Calculated properties

r2SCAN run on ThRh2 (space group Fd-3m) finished: DOS near EF (about ±0.2 eV) = 0.897 states/eV per atom
HSE06@PBE run on ordered Ba0.5Sr0.5HfO3 (space group Fm-3m) finished: computed band gap Eg = 5.46 eV
PBE+U run on La3NiMnO8 (space group Cmcm) finished: maximum site-projected spin moment = 1.970 μB
MACE-MPA-0 (machine-learned potential) run on ordered W0.375Mo0.625N (space group P-6m2), at 20 gigapascals finished: atomic volume = 9.5 Å^3/atom
WC run on damiaoite (PtIn2) finished: DOS near EF (about ±0.2 eV) = 0.388 states/eV per atom, Fermi velocity averaged over the Fermi surface = 11.17 10⁵ m/s
PBEsol run on In2GaP3 (space group Cm) finished: computed minimum direct energy gap = 0.739 eV
r2SCAN run on LaAgSb2 (space group P4/nmm), under biaxial strain of +1.2% in the (100) plane finished: atomic volume = 27.2 Å^3/atom
LDA run on scandium(III) telluride (Sc2Te3), nanosheet finished: CBM effective mass = 0.44 m_e
PBEsol run on NdFeNi4 (space group P-6m2) finished: atomic volume = 13.5 Å^3/atom
PET-OMAD-S (machine-learned potential) run on ordered Sn0.5Ge0.25Si0.25 (space group P3m1), (0001) biaxial strain, ε∥ = +1.5%, ε⊥ = 0 finished: E(ε) − E(0) = 4.787 meV per atom, average of the two in-plane principal stresses (tension taken as positive) = 1.756 GPa
GFN1-xTB (tight binding) run on Ga3PAs2 (space group P3m1) finished: atomic volume = 23.5 Å^3/atom
PBE run on Pd3In3Sn2 (space group R3m), at 4 gigapascals finished: DOS near EF (about ±0.2 eV) = 0.398 states/eV per atom
MACE-MPA-0 (machine-learned potential) run on CeLaZn4 (space group Imm2) finished: incompressibility = 48 GPa
PBE run on ordered In0.5Sc0.5N (space group P3m1) finished: E_f = -0.79 eV per atom
HSE06@PBE run on Ca3PbF8 (space group Cmmm), (001) biaxial strain, ε∥ = +3%, ε⊥ = 0 finished: computed band gap Eg = 6.42 eV
PET-MAD-S 1.6 (machine-learned potential) run on AlN (space group F-43m) finished: polycrystalline shear modulus in the Voigt-Reuss-Hill approximation = 132.4 GPa, Hill Young's modulus EH = 323.0 GPa, C11 = 292.3 GPa, C12 = 141.9 GPa, C44 = 193.4 GPa, Poisson's ratio from the Hill-averaged bulk and shear moduli = 0.220 [observed: AlN (P63mc): shear modulus 130 GPa, Poisson's ratio 0.24 (ceramic, 298 K, hot-pressed); AlN (hexagonal, P63mc): Young's modulus 350 GPa (ceramic, approximate)]
PBE run on ordered W0.6Mo0.4 (space group C2/m), under biaxial strain of +1% in the (010) plane finished: lattice constant a = 13.24 Å, b-axis length = 4.450 Å, c-axis length = 2.779 Å, crystal density = 15.23 g/cm³, nearest-neighbor distance averaged over all atoms = 2.743 Å, minimum first-shell distance around Mo = 2.742 Å
r2SCAN run on ordered AlP0.5As0.5 (space group P3m1), under biaxial strain of +1% in the (0001) plane finished: static k value = 10.0
PET-OMat-S (machine-learned potential) run on S (space group Pm-3m), at 4.5 GPa finished: atomic volume = 16.4 Å^3/atom [observed: S (Fddd) at ambient pressure: volume 25.52 Å³/atom (diffraction)]
LDA run on TaMoSe4, nanosheet, ΔL/L0 = +2% along the in-plane direction orthogonal to a shortest lattice vector, other dimensions clamped finished: electron work function = 5.70 eV
PBEsol0 run on In5P2As2Sb (space group I-4m2) finished: computed minimum direct energy gap = 0.966 eV
r2SCAN run on titanium mononitride (TiN) finished: atomic volume = 9.5 Å^3/atom [observed: volume 9.51 Å³/atom (diffraction)]
HSE06@PBE run on PbHfO2S (space group Pmm2), at 16 gigapascals finished: computed band gap Eg = 1.66 eV
Stillinger-Weber (force field) run on zinc blende mercuric telluride finished: θD from elastic constants = 138.3 K [observed: Debye temperature 148 K (zincblende, calorimetric, low-temperature limit)]
r²SCAN+D3(BJ)-ATM run on HfTi2VO8 (space group Pm) (remark: doubtful) finished: CBM effective mass = 3.09 m_e
LDA run on cubic spinel V2AlO4 finished: lattice constant a = 8.040 Å, crystal density = 4.929 g/cm³, nearest-neighbor distance averaged over all atoms = 1.815 Å [observed: a = 8.192 Å (diffraction)]
PBE run on Ga2Al2P3As (space group Amm2) finished: longest Al–X distance (X = first-shell neighbor) = 2.439 Å
vdW-DF run on ordered CsNiCl1.5I1.5 (space group Cm), FM state finished: atomic volume = 36.0 Å^3/atom
rev-vdW-DF2 run on ordered W0.5Mo0.5S0.5Te1.5 (space group Pmc2_1) finished: CBM effective mass = 0.55 m_e
GFN1-xTB (tight binding) run on willemite-II silicon nitride, under biaxial strain of +1.2% in the (111) plane (remark: doubtful) finished: harmonic average of the effective mass of holes over crystal directions = 2.387 m_e
CHGNet 0.3.0 (machine-learned potential) run on Mg2CrWO8 (space group Amm2) finished: atomic volume = 13.5 Å^3/atom
PBEsol run on ordered Sc0.6Al0.4N (space group C2/m) finished: lattice constant a = 10.14 Å, b-axis length = 3.065 Å, c-axis length = 7.482 Å, crystal density = 4.248 g/cm³, nearest-neighbor distance averaged over all atoms = 2.102 Å, β angle of the conventional unit cell = 119.6 °